orthorhombic SiS2, -1.5% axial strain in the [100] direction by HSE06+D3 → calculated smallest direct gap 4.516 eV, energy relative to the unstrained cell 0.167 meV/atom, uniaxial stress, positive in tension -0.109 GPa
2H-AlAgO2, +0.75% axial strain in the [1-100] direction by DD-RSH-CAM → calculated smallest direct gap 4.746 eV
IrRh2Te3S6 [C2/m] by DFT-LDA → density of states within about 0.4 eV of the Fermi level 0.322 states/eV per atom
Pt2TiSe6 [P-3m1, No. 164], at 8 GPa by GFN1-xTB (tight binding) → calculated band gap 0.00 eV
ZrAuGaSn [P-1] by HSE06 hybrid DFT → calculated band gap 0.00 eV
hexagonal WC by SevenNet-0 (machine-learned potential) → volume 10.6 Å³ per atom [measured: volume = 10.38 Å³/atom (diffraction)]
Ti2Zr2C3 [R-3m, No. 166] by DFT (PBEsol) → resistivity at 300 K 59.2 μΩ cm
GaTaO4 [Cmmm], +3% uniaxial strain along [010] by DFT-LDA → volume 10.9 Å³ per atom
CrFeSe2 [P-4m2] by LDA+SOC (remark: not the ground state) → net magnetic moment 0.63 μB per atom
GaAlInB2N5 [Cm] by DD-r²SCANH → calculated band gap 3.67 eV
RuTa2 [I4/mcm, No. 140] by PET-OMat-S (machine-learned potential) → formation energy -0.10 eV per atom
Ti2NbC2 [R-3m, No. 166] by r²SCAN+SOC → calculated band gap 0.00 eV
ordered WS1.25Se0.75 [P3m1, No. 156], at 1 GPa by CHGNet 0.3.0+D3(BJ) (machine-learned potential) → lowest optical phonon at the zone centre (negative if imaginary) 12.34 cm⁻¹
Pt7Mn [Fm-3m, No. 225] by PBEsol+DMFT (remark: not the ground state) → largest lasting moment of a d shell in the paramagnet 4.176 μB, largest instantaneous moment of a d shell 4.253 μB
RuAu5 [Cmmm] by r2SCAN meta-GGA (remark: without LO-TO splitting) → highest zone-center phonon frequency 159 cm⁻¹
AlIn3SbP3 [Pmm2, No. 25] by WC → volume 26.1 Å³ per atom